r2SCAN+rVV10 predicts that trigonal BiAgLu2Te2 [P-3m1] has a net spin moment of 0.00 μ_B/atom.
r²SCAN gives orthorhombic ScCuSrS3 [Cmcm] a volumetric mass density of 4.03 g/cm^3, an energy relative to competing phases of -46 meV/atom and an atomization energy per atom of 4.96 eV per atom.
DD-r2SCANH with spin-orbit coupling predicts that orthorhombic GaLa3O6 [Cmc21] has a computed bandgap of 6.49 eV.
r²SCAN predicts that rhombohedral BiLi6KO6 [R-3m] has a conduction-band effective mass of 0.57 m_0.
r²SCAN predicts that hexagonal HfRb2Ge3O9 [P63/m] (remark: without LO-TO splitting) has a highest optical phonon frequency at Γ of 958 1/cm.
r²SCAN gives monoclinic BeB2S4 [Pc] (remark: without LO-TO splitting) a highest optical phonon frequency at Γ of 734 1/cm.
r²SCAN predicts that LiTiO2 [I41/amd] has a ΔEf of -2.87 eV per atom.
PBEsol gives tetragonal AuRbH4 [I4/mcm] a volume of 16.4 Å3/atom.
r2SCAN+rVV10 predicts that trigonal PbB2O3F2 [P31m] has a volume of 10.2 Å3/atom.
In experiments on IrAsTe (pyrite type, Pa-3), the density is 11.19 g/cm³ (298 K, X-ray density). r2SCAN+D4 gives IrAsTe [P213] a volumetric mass density of 11.10 g/cm^3 and an energy relative to competing phases of -63 meV/atom.
r²SCAN predicts that hexagonal MoHfGe [P-62m] has a volume of 17.1 Å3/atom.
r²SCAN gives AgPaO3 [R-3c] (remark: without LO-TO splitting) a highest optical phonon frequency at Γ of 769 1/cm.
r²SCAN gives monoclinic Cu2SiSe3 [Cc] a m*_DOS,e of 0.14 m_0, a smallest principal value of the conduction-band effective mass tensor of 0.11 m_0, a largest principal value of the conduction-band effective mass tensor of 0.17 m_0, a splitting between the lowest and next conduction bands at the conduction band minimum of 0.84 eV, a hole DOS mass of 1.41 m_0 and a hole effective mass in the lightest direction of 0.28 m_0.
PBEsol predicts that hexagonal BeNb2BP [P-6m2] has a phonon contribution to the resistivity at room temperature along the best-conducting axis of 21.66 μΩ cm, a resistivity anisotropy ρ_max/ρ_min of 1.54, an electron-phonon resistivity at 77 K in the Ziman approximation of 2.04 μΩ cm, a temperature coefficient of the phonon-limited resistivity at room temperature of 0.45 % per K, an electron momentum relaxation time at room temperature (Drude model) of 31.5 fs and a plasma frequency (PBEsol) of 2.35 eV.
When Ga0.5Al1.5O3 (alloy, R-3c) is measured, the band gap is 7.88 eV (film, XPS energy-loss onset). r²SCAN predicts that orthorhombic ordered Ga0.5Al1.5O3 [Pna21] (NSP calculation) has a computed direct gap Eg^dir of 5.07 eV.
r²SCAN gives monoclinic TaNCl [P21/m] a volumetric mass density of 7.00 g/cm^3, an energy relative to competing phases of 42 meV/atom, an atomization energy per atom of 6.07 eV per atom and a DOS at the Fermi level of 0.11 per eV per atom.